DFT results

formula & symmetry & case & functional & remark & result & expt. \\
\hline
Sc3Ti2N4 & C2/m & (31-2) surface & r2SCAN & - & work function 2.9 eV & - \\
calcium cobalt oxide (CaCo$_2$O$_4$) & No. 88 & - & Boltzmann equation in r²SCAN+U+rVV10 & - & off-diagonal share of the phonon thermal conductivity at 300 K in an r2SCAN+U BTE calculation 7.58 %; mean relative phonon linewidth at 300 K (BTE, r2SCAN+U) 2.09 % & - \\
BiAs2S4 & P1 & - & r²SCAN+rVV10 & - & bulk modulus B$_0$ 24 GPa & - \\
ScMgSbTe & No. 186 & (10$\bar{1}$1) face & r²SCAN+rVV10 & may be polar & E$_{surf}$ 0.7 J m⁻² & - \\
sodium mercury fluoride (NaHgF$_3$) & No. 161 & (11$\bar{2}$0) face & r²SCAN+rVV10 & - & E$_{surf}$ 0.5 J m⁻² & - \\
Mg3Hg2Se5 & I-4m2 & - & r2SCAN & - & static dielectric constant κ 12 & - \\
Te$_5$O$_4$F$_{22}$ & No. 88 & - & HSE06 & - & calculated E$_g$ 5.4 eV & - \\
hafnium titanium carbide (HfTiC$_2$) & No. 166 & - & r²SCAN+rVV10 & - & formation energy per atom -1.0 eV per atom & - \\
Pd-Ag compound Pd$_7$Ag & No. 225 & - & r2SCAN & - & elastic shear modulus 54 GPa; Young's modulus 147 GPa & - \\
Cd2SnSiP4 & I-4 & - & HSE06 & - & calculated direct band gap 1.98 eV; calculated density 4.41 g/cc; decomposition energy ΔE$_d$ (compound minus competing phases) 4 meV atom⁻¹ & - \\
Sc5MoN6 & C2/m & - & r2SCAN & - & maximum local magnetic moment 1.12 μ_B; energy of the lowest non-ferromagnetic order relative to the ferromagnetic state -128 meV per magnetic atom & - \\
scandium silicide (ScSi$_2$) & No. 63 & - & r2SCAN & - & V/N 17 Å³ per atom & ScSi2 (P6/mmm): volume 15.02 Å³/atom (diffraction) \\